First-principles data

omega-Nb (P6/mmm)
functional: PBE
computed Eg: 0.00 eV
expt.: Nb (phase not stated): band gap 0 eV (a metal, no gap)

HfWCSi (R3m), (0001)-plane biaxial strain: -3%, cell clamped out of plane
functional: rSCAN
computed Eg: 0.00 eV

ZnPbO2 (P4mm)
functional: HSE06@PBE
computed Eg: 2.98 eV

WMo3S8 (Pmm2), +3% biaxial strain in the (010) plane
functional: GW (G₀W₀@PBE)
computed Eg: 0.92 eV

GaAl2AsSb2 (Imm2)
functional: PW91
computed Eg: 0.54 eV

Pd2NCl (P4_2)
functional: PBE
computed Eg: 0.00 eV

Cu2O (Pn-3m), +2.4% biaxial strain in the (001) plane, other dimensions held
functional: AM05
computed Eg: 0.35 eV
expt.: unstrained Cu2O (Pn-3m): band gap 2.0 eV (bulk)

VZrPTe2, sheet
functional: PBEsol
computed Eg: 0.16 eV

GeSi2N4 (R3m), (11-20)-plane biaxial strain: +3.6%, cell clamped out of plane
functional: HSE06@PBE
computed Eg: 3.50 eV

K5CuSe3 (P-62m)
functional: HSE06
computed Eg: 1.60 eV

Al2SeS (Pmn2_1)
functional: HSE06@PBE
computed Eg: 2.44 eV

SnSi7 (P3m1), cell parameters taken from GeSi7
functional: r2SCAN
computed Eg: 0.00 eV

BaSrHfTiO6 (F-43m)
functional: HSE06
computed Eg: 3.84 eV

chalcopyrite AgGaSe2 (I-42d)
functional: r2SCAN
computed Eg: 0.81 eV
expt.: band gap 1.8 eV (chalcopyrite, 298 K, direct)

Zr2CS MAX phase, pressure: 5 GPa
functional: SCAN
computed Eg: 0.00 eV
expt.: Zr2CS (211 MAX phase, hexagonal, P63/mmc) at ambient pressure: band gap 0 eV (metallic, no gap)

Sr2TiCrO6 (P4/mmm)
functional: HSE06
computed Eg: 0.00 eV

rosiaite-type PbSb2O6, biaxial ε∥ = +0.5%, (11-20) plane
functional: r²SCAN0
remark: doubtful: the step to a band edge, which was taken from another method's bands, may not hold here
computed Eg: 4.26 eV
expt.: unstrained PbSb2O6 (P-31m): band gap 3.54 eV (powder, UV-vis diffuse reflectance)

CuF (P63mc)
functional: r²SCAN0
computed Eg: 2.52 eV

NiAuGe2 (Pmn2_1)
functional: RPBE
computed Eg: 0.00 eV

Rb2CaH4 (I4/mmm)
functional: WC
computed Eg: 3.17 eV

fluorite CaF2, biaxial ε∥ = +1%, (111) plane
functional: LDA
computed Eg: 7.32 eV
expt.: unstrained CaF2 (Fm-3m): band gap 12.0 eV (approximate value)

2H-WSe2 (P63/mmc), +3.6% biaxial strain in the (0001) plane
functional: optB88-vdW
computed Eg: 0.62 eV
expt.: unstrained WSe2 (2H, P63/mmc): band gap 1.2 eV (bulk, indirect)

SnGeO4 (Cmmm)
functional: RPBE
computed Eg: 0.85 eV

RuCuHg2 (P4/mmm), cell parameters taken from CoCuHg2
functional: BLYP
computed Eg: 0.00 eV